Computed values

crystal  space group  system  theory  remark  result  measured
CdSc2SnO6  R3  -  HSE06  -  absorption edge at α = 10 μm⁻¹ 5.292 eV; R(589 nm) 11.22 %; refractive index at a wavelength of 589 nm 2.007; k at 589 nm 0.000; refractive index at a wavelength of 193 nm 2.615; k at 193 nm 0.518  -
VNi  P4/mmm  +1% axial strain in the [001] direction  LDA  -  theoretical Eg 0.00 eV  -
NbIr2  P6/mmm  -  MACE-MPA-0 (machine-learned potential)  -  c44 29.61 GPa; Voigt-Reuss-Hill Poisson ratio ν_VRH 0.404; speed of sound (longitudinal, polycrystalline) 4.614 km/s; polycrystalline shear wave velocity 1.853 km/s; ΘD (elastic) 249.6 K  -
MoRu8  I4/mmm  -  SevenNet-0 (machine-learned potential)  -  mean atomic volume 14.2 Å³ per atom  -
KTlI2  R-3m  at 6 GPa  DD-RSH-CAM  -  theoretical lowest direct band-gap energy E_dir 4.044 eV  -
alpha-Bi2SeO5  -  +3% (010) biaxial strain  HSE06+D3(BJ)  -  theoretical lowest direct band-gap energy E_dir 4.399 eV  -
FeNi6Cu  P4/mmm  -  PBEsol  -  mean atomic volume 10.6 Å³ per atom  -
MnNi8Pt2Pd  Amm2  -  PBEsol+DMFT  -  long-time d-shell moment in the paramagnet (maximum over sites) 3.758 Bohr magnetons; largest instantaneous d-electron local moment 3.887 Bohr magnetons  -
Y3Ga2Al2N7  R3m  -  PBEsol  -  harmonic average of the effective mass of holes over crystal directions 0.451 m_e  -
spinel Ni2GeO4  -  at 7.5 GPa  r²SCAN  -  mean atomic volume 9.6 Å³ per atom  -
Ag2In2SnSb  R3m  -  LDA  -  mean atomic volume 23.8 Å³ per atom  -
C4Br4S3  P-1  -0.75% biaxial strain in the (010) plane  HSE06+D3  doubtful  me* 1.81 m_e  -
CrMo2C2  R-3m  -  r²SCAN  -  mean atomic volume 11.1 Å³ per atom  -
FeZn2Al6  P-62m  -  PBEsol  -  mean atomic volume 14.7 Å³ per atom  -
InAsS  C2/m  on the lattice of InSbS  TASK  -  theoretical lowest direct band-gap energy E_dir 1.445 eV  -
Mn2GeSe4  I-42m  -1.6% axial strain in the [001] direction  r²SCAN  doubtful: it relaxed to a cell whose proportions differ from the given one's by over 8%  mean atomic volume 26.4 Å³ per atom  unstrained Mn2GeSe4 (Pnma): volume 23.35 Å³/atom (diffraction)
AgIn4  R-3m  -  r²SCAN+D3(BJ)  -  density of states within about 0.2 eV of the Fermi energy 0.426 states/eV per atom  -
NbCu7  Fm-3m  -  LDA  -  density of states within about 0.2 eV of the Fermi energy 0.943 states/eV per atom; degree of spin polarisation around EF 5.47 %; largest on-site spin moment 0.516 Bohr magnetons  -
VNi5  Cmmm  +3% axial strain in the [001] direction  WC  -  theoretical Eg 0.00 eV  -
Sn3HfSSe7  Cm  +0.5% axial strain in the [010] direction  rVV10  -  strain energy per atom 0.184 meV atom⁻¹; uniaxial stress (+ tensile, − compressive) 0.442 GPa  -
MgSiCo2  Fm-3m  -  PBEsol  -  heat of formation -0.36 eV atom⁻¹  -
FeMn  Pmma  -  RPA@PBEsol  doubtful: it includes the strain energy of another functional's geometry  heat of formation 0.10 eV atom⁻¹  -
Ba2IrC6  Fm-3m  -  LDA  -  density of states within about 0.2 eV of the Fermi energy 0.959 states/eV per atom  -
C2H8FN4O4P  Cc  -  HSE06+D3  -  a 6.563 angstrom; lattice parameter b 6.954 angstrom; lattice constant c 16.28 angstrom; calculated density 1.821 g/cm³; avg. NN distance rNN 1.151 angstrom; lattice angle β of the conventional cell 97.22 deg  a = 6.657, b = 6.995, c = 16.288 Å (single crystal, 119.8 K, single-crystal X-ray diffraction, on the paper's own axes)